First-principles data

Calculations on Mo1 S1 Se1 (#187) (+4.5% shear strain between [11-20] and [1-100]) with GFN1-xTB (tight binding) (remark: without LO-TO splitting) yield a top optical phonon of 390 cm-1. Experimentally, Mo1 S1 Se1 (P3m1) has a highest zone-centre phonon of 442 cm⁻¹ (film, 1 layer, 10 K, Raman).
With DFT (PBE), we obtain for an atomically thin sheet of Hf3 Se5 Te1 (+0.8% uniaxial strain along a shortest lattice vector) a mean distance to the nearest neighbour of 2.706 Å, a height between the outermost atoms of 3.400 Å, a shortest distance from Se to its first shell of neighbours of 2.679 Å, a longest distance from Se to its first shell of neighbours of 2.692 Å and a transverse strain in the plane of -0.149 %.
Calculations on Sb1 Se4 V1 (#156) with PBE+D3(BJ) yield a volume of 22.7 Å³/atom.
With PET-OMat-S (machine-learned potential), we obtain for C4 Hf1 Mg1 Os2 (#99) a shear modulus (Hill average) of 52.20 GPa, a Young's modulus (Hill average) of 144.8 GPa, an elastic constant C11 of 286.7 GPa, an elastic constant C12 of 154.2 GPa, an elastic constant C13 of 182.9 GPa and an elastic constant C33 of 302.8 GPa.
With MACE-MPA-0 (machine-learned potential), we obtain for Ni1 Pd1 Pt2 Si4 (#6) (at 15 GPa) a volume of 13.4 Å³/atom.
Calculations on ordered Al₀.₂₅Ga₀.₇₅Sb (#215) (-2.4% uniaxial strain along [111]) with DFT (PBE) yield a volume of 29.7 Å³/atom.
Calculations on In4 N1 P3 (#215) with DFT (PBE) yield a volume of 23.4 Å³/atom.
Calculations on orthorhombic lanthanum indium oxide (#62) (-0.75% uniaxial strain along [010]) with DFT (PBE) yield a hole mass (harmonic mean over directions) of 1.144 m_e, an energy relative to the unstrained cell of 0.352 meV/atom and a uniaxial stress, positive in tension of -0.898 GPa.